1. Ag1 Ge1 O6 Te1 (C2): HSE06 calculated Eg (direct) 2.04 eV
2. Al2 Ba1 Te4 (P4/nbm): the study of doping limits (r2SCAN+rVV10, against HSE06's band edges) EF − EV at the p-type doping limit 0.11 eV, n-type doping limit (E_CBM − EF) -0.13 eV, larger of the n-type and p-type doping limits 0.11 eV
3. Ir5 Ta1 Zn2 (I4/mmm): PBEsol cell volume per atom 14.1 Å3/atom
4. N2 O7 Ti1 (Fdd2): r2SCAN+U+rVV10 bulk elastic modulus 50 GPa
5. Mo3Ga2N2 (P-6m2), (0001) surface: RPBE ΔE_H (RPBE) -0.06 eV
6. RuAl2 (I4/mmm): HSE06 calculated band gap 0.45 eV [lab value: RuAl2 (Fddd): band gap = 0.3 eV (polycrystal, 95% dense, Arrhenius fit of resistivity above 500 K)]
7. Cd1 In4 S1 Sb4 (R3m): r2SCAN+rVV10 heat of formation -0.28 eV per atom
8. Cs4 Hf1 In4 P8 Si1 (I222): PBEsol cell volume per atom 28.9 Å3/atom
9. Cl7 Tl1 Y2 (P21/c): r2SCAN+rVV10 shear modulus μ 9 GPa, Young's modulus 24 GPa
10. Al1 S8 Zr4 (R-3m): r2SCAN D_calc 3.94 g/cc, E_compound − E_competing phases 92 meV/atom, E_coh 5.49 eV per atom, Fermi-level density of states 0.23 per eV per atom
11. K1 Mg1 S2 Se1 Y1 (R3m): r2SCAN net magnetization 0.00 Bohr magnetons per atom
12. Hf2(CN2)N2 (P-3m1): r2SCAN+rVV10 net magnetization 0.00 Bohr magnetons per atom
13. LaNbO4 (P21/c), (100) surface: r2SCAN+rVV10 E_vac − E_VBM 6.49 eV
14. BiMg3Al5Te9 (P1): HSE06 calculated Eg (direct) 2.61 eV, calculated band gap in the presence of spin-orbit coupling 2.29 eV
15. Au1 Ba1 Cu1 (P63/mmc): r2SCAN+rVV10 net magnetization 0.00 Bohr magnetons per atom
16. M'-GdTaO4: r2SCAN frequency of the lowest Γ-point optical mode 106 1/cm
17. Ge1 Ir2 Mg1 (Fm-3m): r2SCAN cell volume per atom 14.1 Å3/atom
18. Pd2 Pt6 Sc3 Sn4 (R-3m): r2SCAN cell volume per atom 18.2 Å3/atom
19. Pd3 Sc4 Sn1 (Im-3m): r2SCAN cell volume per atom 19.1 Å3/atom
20. Cd1 La3 Li1 O6 (R-3c): r2SCAN net magnetization 0.00 Bohr magnetons per atom
21. As1 Nb3 S3 (P63/m): r2SCAN+rVV10 cell volume per atom 20.1 Å3/atom
22. monoclinic Dy2O3: TASK (remark: 4f levels left out) calculated band gap 5.61 eV [lab value: Dy2O3 (Ia-3): band gap = 4.8 eV]
23. F1 Gd1 O15 Zr7 (P1): r2SCAN cell volume per atom 12.1 Å3/atom
24. O2 Sr1 Zn1 (Pnma): GLLB-SC calculated minimum direct gap minus fundamental gap from GLLB-SC 0.00 eV
25. (302)-oriented N18 Ta3 W8 surface (Amm2): PBEsol surface energy σ 2.59 J/m²
26. Mg6CdO7 (R-3m): r2SCAN bulk elastic modulus 162 GPa
27. F2 La3 Se2 (R-3m): r2SCAN net magnetization 0.00 Bohr magnetons per atom
28. Fe3Te4 (C2/c), (110) surface, slab: large: r2SCAN r²SCAN adsorption energy of OH -0.08 eV
29. Al5 Mn4 Sn1 (P4/nmm): r2SCAN heat of formation -0.21 eV per atom
30. TaWPt2 (I-4m2): r2SCAN (remark: the magnetic order is undecided) site magnetic moment (max.) 0.86 μ_B, saturation magnetic polarisation Js 0.38 T, absolute value of the spin polarization at EF 2 %, energy of the lowest non-ferromagnetic order relative to the ferromagnetic state -0.4 meV per magnetic atom
31. (110)-oriented Mo2 Ni1 Ru1 surface (I4/mmm), spin-restricted: r2SCAN surface energy σ 3.06 J/m²
32. Hf5 N3 Si1 (P3m1): r2SCAN cell volume per atom 14.3 Å3/atom